Ti2MnTe6 (space group C2/m) by HISS -> maximum local spin moment 4.215 Bohr magnetons
MgV4O10 (space group P-1) by HLE16 -> maximum local spin moment 1.351 Bohr magnetons
Fr3IrF6 (space group Fm-3m), neutral V_F defect, 30 atoms/cell by RS-DDH (remark: doubtful: differences from other cells or methods may come from unequal k-meshes, smearings or other settings) -> maximum local spin moment 0.524 Bohr magnetons
Na3SbCo2O6 (space group C2/m) by HISS -> maximum local spin moment 2.704 Bohr magnetons [expt.: ordered moment 1.79 μB (for Co, 1.5 K, neutron powder diffraction)]
MnSn2O2Cl2 (space group C2/m) by SCAN+rVV10 (remark: not the ground state) -> maximum local spin moment 4.491 Bohr magnetons
GdO2 (space group C2/m), (0 1 0) slab, thickness t = 5.8 Å by PBEsol -> maximum local spin moment 6.851 Bohr magnetons
Sr4HgSn2 (space group R-3m), Sb_Sn defect, site fraction 1/8 by PBEsol -> maximum local spin moment 0.026 Bohr magnetons
H6AsNO4 (space group I-42d), W substituting for As, 1 in 4 by LDA (remark: doubtful: the cell's symmetry or starting geometry may have kept it from a lower structure) -> maximum local spin moment 0.001 Bohr magnetons
La4MnOSe6 (space group P63mc) by PBEsol+U -> maximum local spin moment 4.563 Bohr magnetons
CoC4N2H8O4 (space group C2/m), sheet, 2-layer by HISS -> maximum local spin moment 2.721 Bohr magnetons
MgMnTe2 (space group P-4m2) by r2SCAN (remark: not the ground state) -> maximum local spin moment 4.334 Bohr magnetons
Ta8Pd, (100) film, thickness ~10 Å, Ti replacing the outermost Ta atoms by r2SCAN (remark: doubtful) -> maximum local spin moment 0.707 Bohr magnetons